compound	symmetry	system	method	remark	result	measured
ordered Ga0.6Al0.4N	I-4m2, No. 119	uniaxial [001] strain of +1%	PBE	-	cell parameter a 3.167 Å; cell parameter along the c axis 22.62 Å; density ρ 4.876 g/cm3; average nearest-neighbor distance 1.939 Å; shortest N–neighbor distance in the first coordination shell 1.912 Å; longest N–neighbour distance in the first coordination sphere 1.971 Å	-
Br1 Cs2 I5 Sn1	I4mm, No. 107	-	r2SCAN	-	cell parameter a 8.315 Å; cell parameter along the c axis 11.67 Å; density ρ 4.524 g/cm3; average nearest-neighbor distance 3.107 Å	-
Mo1 Se1 Te3 Ti1	P3m1, No. 156	uniaxial [11-20] strain of -1.5%	rev-vdW-DF2	-	cell parameter a 3.555 Å; cell parameter along the c axis 13.81 Å; density ρ 6.735 g/cm3; average nearest-neighbor distance 2.685 Å; shortest Se–neighbor distance in the first coordination shell 2.573 Å; longest Se–neighbour distance in the first coordination sphere 2.591 Å	-
Ag2 Al1 Co1	P3m1, No. 156	uniaxial [11-20] strain of -0.75%	PBEsol	-	cell parameter a 2.804 Å; cell parameter along the c axis 8.583 Å; density ρ 8.616 g/cm3; average nearest-neighbor distance 2.563 Å; shortest Al–neighbor distance in the first coordination shell 2.404 Å; longest Al–neighbour distance in the first coordination sphere 2.406 Å	-
PtNi3Si4	Pm	-0.75% biaxial strain in the (001) plane	r2SCAN	-	cell parameter a 5.196 Å; b-axis lattice constant 3.376 Å; cell parameter along the c axis 5.759 Å; density ρ 7.949 g/cm3; average nearest-neighbor distance 2.297 Å; shortest Pt–neighbor distance in the first coordination shell 2.365 Å	-
B1 In1 Sb2	P3m1, No. 156	at 1.5 GPa	PBEsol	-	cell parameter a 3.991 Å; cell parameter along the c axis 7.121 Å; density ρ 6.239 g/cm3; average nearest-neighbor distance 2.408 Å; shortest Sb–neighbor distance in the first coordination shell 2.263 Å; longest Sb–neighbour distance in the first coordination sphere 2.396 Å	-
HfSiSe (hafnium silicon selenide)	P4/nmm, No. 129	under biaxial strain of +1% in the (001) plane	PBEsol	-	cell parameter a 3.623 Å; cell parameter along the c axis 8.132 Å; density ρ 8.882 g/cm3; average nearest-neighbor distance 2.686 Å; shortest Se–neighbor distance in the first coordination shell 2.748 Å; longest Se–neighbour distance in the first coordination sphere 3.215 Å	unstrained HfSiSe (P4/nmm): a = 3.63, c = 8.32 Å; unstrained HfSiSe (tetragonal, P4/nmm): density 8.65 g/cm³ (X-ray density)
Fe2 Ni5 Pt1	P4/mmm, No. 123	uniaxial [001] strain of +1%	PBEsol	-	cell parameter a 3.560 Å; cell parameter along the c axis 7.142 Å; density ρ 11.01 g/cm3; average nearest-neighbor distance 2.481 Å; shortest Ni–neighbor distance in the first coordination shell 2.469 Å; longest Ni–neighbour distance in the first coordination sphere 2.574 Å	-
Bi3 Co1 Tb5	P6_3/mcm, No. 193	-	PBE	-	cell parameter a 9.339 Å; cell parameter along the c axis 6.501 Å	-
perovskite TiFeO3	Pnma	+1% biaxial strain in the (100) plane	PBEsol	not the ground state	cell parameter a 5.149 Å; b-axis lattice constant 7.477 Å; cell parameter along the c axis 5.149 Å; density ρ 5.083 g/cm3; average nearest-neighbor distance 1.970 Å; shortest O–neighbor distance in the first coordination shell 1.948 Å	unstrained TiFeO3 (R-3): density 4.72 g/cm³
RbEu2Ta3O10	P4/mmm	-	PBE+U	-	cell parameter a 3.964 Å; cell parameter along the c axis 15.50 Å	-
La2TiBiO6	R3	at 4 GPa	PBEsol	-	cell parameter a 5.934 Å; cell parameter along the c axis 14.21 Å; density ρ 7.249 g/cm3; average nearest-neighbor distance 2.085 Å; shortest Ti–neighbor distance in the first coordination shell 1.877 Å; longest Ti–neighbour distance in the first coordination sphere 1.877 Å	-
Hf1 N4 Nb2 Ta1	C2/m, No. 12	uniaxial [100] strain of +1%	PBE	-	cell parameter a 10.51 Å; b-axis lattice constant 3.132 Å; cell parameter along the c axis 5.469 Å; density ρ 11.24 g/cm3; average nearest-neighbor distance 2.190 Å; shortest N–neighbor distance in the first coordination shell 2.163 Å	-
CaCr2O4	Pnma	-	PBE+U	-	cell parameter a 9.190 Å; b-axis lattice constant 3.033 Å; cell parameter along the c axis 10.78 Å	a = 9.094, b = 2.96, c = 10.639 Å (diffraction, on the paper's own axes)
Ge1 N4 Si2	Cc, No. 9	under biaxial strain of -2% in the (001) plane	PBEsol	-	cell parameter a 6.430 Å; b-axis lattice constant 9.172 Å; cell parameter along the c axis 5.715 Å; density ρ 4.397 g/cm3; average nearest-neighbor distance 1.744 Å; shortest Ge–neighbor distance in the first coordination shell 1.816 Å	-
ordered Cd0.25Zn0.75S0.5Se0.5	P3m1, No. 156	under biaxial strain of -3.6% in the (0001) plane	PBE	-	cell parameter a 3.872 Å; cell parameter along the c axis 13.63 Å; density ρ 4.976 g/cm3; average nearest-neighbor distance 2.412 Å; shortest Cd–neighbor distance in the first coordination shell 2.535 Å; longest Cd–neighbour distance in the first coordination sphere 2.590 Å	-